{"formula": "Ni3CuAl6", "sg": "P3m1", "xc": "LAK", "remark": "doubtful: it includes the strain energy of another functional's geometry", "E_form [eV atom⁻¹]": -0.48}
{"formula": "Sn3Ni2", "sg": "P-3m1", "xc": "mBEEF", "remark": "doubtful: it includes the strain energy of another functional's geometry", "E_form [eV atom⁻¹]": -0.10}
{"formula": "VPt3", "sg": "P63/mmc", "xc": "MACE-MPA-0 (machine-learned potential)", "E_form [eV atom⁻¹]": -0.45, "experimental value": "VPt3 (I4/mmm): formation enthalpy = -110 kJ/mol (direct synthesis calorimetry at 1473 K)"}
{"formula": "TiSe5", "sg": "Cmcm", "xc": "MACE-MPA-0 (machine-learned potential)", "remark": "doubtful: it includes the strain energy of another functional's geometry", "E_form [eV atom⁻¹]": -0.53}
{"formula": "Zr2FeAs2", "sg": "P63/mmc", "xc": "SevenNet-l3i5 (machine-learned potential)", "remark": "doubtful: it relaxed to a cell whose proportions differ from the given one's by over 8%", "E_form [eV atom⁻¹]": -0.88}
{"formula": "La2NiP", "sg": "Pnma", "xc": "HSE06", "E_form [eV atom⁻¹]": -1.01}
{"formula": "ScPS2", "sg": "C2/c", "xc": "PET-OMAD-S (machine-learned potential)", "E_form [eV atom⁻¹]": -0.92}
{"formula": "Cu3VSSe3", "sg": "R3m", "xc": "BLYP", "remark": "doubtful: it includes the strain energy of another functional's geometry", "E_form [eV atom⁻¹]": -0.55}
{"formula": "TiWAlC", "sg": "P-3m1", "xc": "PET-OMat-S (machine-learned potential)", "E_form [eV atom⁻¹]": -0.41}
{"formula": "ZnLi2SiTe4", "sg": "I-42m", "xc": "PET-OMat-S (machine-learned potential)", "E_form [eV atom⁻¹]": -0.52}
{"formula": "Ba3La3YO9", "sg": "R3", "xc": "WC", "remark": "doubtful: it includes the strain energy of another functional's geometry", "E_form [eV atom⁻¹]": -3.32}
{"formula": "PuRu2", "sg": "P63/mmc", "xc": "MACE-MPA-0 (machine-learned potential)", "E_form [eV atom⁻¹]": -0.18}
{"formula": "BaSr2Ca3O6", "sg": "C2", "xc": "r2SCAN", "E_form [eV atom⁻¹]": -2.84}
{"formula": "Sn5STe4", "sg": "R-3m", "xc": "r2SCAN", "remark": "doubtful: it includes the strain energy of another functional's geometry", "E_form [eV atom⁻¹]": -0.27}
{"formula": "Tl2NiCl5", "sg": "I4mm", "xc": "r2SCAN", "E_form [eV atom⁻¹]": -0.99}
{"formula": "Y2Au3Si", "sg": "Pmm2", "xc": "TPSS", "remark": "doubtful: it includes the strain energy of another functional's geometry", "E_form [eV atom⁻¹]": -0.79}
{"formula": "Pu3Cd", "sg": "P4mm", "xc": "rev-vdW-DF2", "remark": "doubtful: it includes the strain energy of another functional's geometry", "E_form [eV atom⁻¹]": -0.11}
{"formula": "Pb2Zn2S3Se", "sg": "R3m", "xc": "PBEsol", "E_form [eV atom⁻¹]": -0.48}
{"formula": "RuNi3Co2", "sg": "P3m1", "xc": "PBEsol", "E_form [eV atom⁻¹]": 0.10}
{"formula": "Au2InSn", "sg": "Pmmn", "case": "orthorhombic Pmmn starting cell", "xc": "MACE-MPA-0 (machine-learned potential)", "E_form [eV atom⁻¹]": -0.21}
{"formula": "Ba2NiLi3Si2", "sg": "P3m1", "xc": "optB86b-vdW", "remark": "doubtful: it includes the strain energy of another functional's geometry", "E_form [eV atom⁻¹]": -0.28}
{"formula": "HfTaS3Te", "sg": "P3m1", "xc": "HSE06", "remark": "doubtful: it includes the strain energy of another functional's geometry", "E_form [eV atom⁻¹]": -1.14}
{"formula": "Hg2Zn3Se3Te2", "sg": "Cm", "xc": "r2SCAN", "E_form [eV atom⁻¹]": -0.50}
{"formula": "ZrMo2Se8", "sg": "P-3m1", "xc": "PET-OMat-S+D3(BJ) (machine-learned potential)", "E_form [eV atom⁻¹]": -0.25}